[HSE06+D3] MgBrAt [C2/m], sheet, 2 layers: ionization energy = 6.4 eV
[HSE] orthorhombic lutetium sesquitelluride(100) surface [No. 70], film thickness 8.4 Å: ionization energy = 5.5 eV
[GGA-PBEsol] triclinic calcium niobium oxide CaNbO₄(110) surface [No. 2], film thickness 7.5 Å: ionization energy = 5.9 eV
[MS-PBEl] Ga₄BP₄Sb, film, in (112̄0) orientation,, ca. 8 Å thick, in the ordered crystal's own setting, outermost P sites occupied by As: ionization energy = 4.7 eV
[GGA-PBEsol] orthorhombic ordered Cd₀.₈Zn₀.₂S(100) surface [No. 44], film thickness 8.1 Å: ionization energy = 6.0 eV
[MS-PBEl] Al2SiSe [I-42d], (110) surface, 10.1 Å film: ionization energy = 5.2 eV
[r²SCAN] orthorhombic calcium bismuth oxide CaBi₂O₄(010) surface [No. 43], film thickness 11.9 Å: ionization energy = 4.2 eV
[GGA-PBEsol] triclinic InGaB₂As₄(010) surface [No. 1], film thickness 7.4 Å: ionization energy = 5.1 eV
[r2SCAN+D3(BJ)] orthorhombic strontium tin oxide(110) surface [No. 63], film thickness 12.2 Å: ionization energy = 5.1 eV [lab value: SrSnO3 (Pnma): ionisation energy = 8.024 eV (film, 11 nm, in situ UPS)]
[DFT-LDA] trigonal SrBeSbH(112̄0) surface [No. 156], film thickness 16.8 Å: ionization energy = 4.4 eV
[optB88-vdW] tetragonal calcium silver tin sulfide CaAg₂SnS₄(100) surface [No. 121], film thickness 12.2 Å: ionization energy = 5.8 eV
[SG4] trigonal francium rubidium bromide FrRb₂Br₃(101̄0) surface [No. 164], film thickness 17.1 Å: ionization energy = 4.7 eV
[vdW-DF3-opt1] monoclinic GeSi₂O₆(010) surface [No. 15], film thickness 11.1 Å: ionization energy = 6.6 eV
[rev-vdW-DF2] tetragonal barium selenide Ba₂Se₃(110) surface [No. 109], film thickness 6.4 Å: ionization energy = 4.2 eV
[r²SCAN] AuPS2, sheet (remark: doubtful): ionization energy = 5.0 eV
[HSE06+D3(BJ)] orthorhombic calcium thorium bromide CaThBr₆ [No. 51], 2D slab, 2 layers thick (remark: doubtful: the cell may not be fully relaxed): ionization energy = 7.2 eV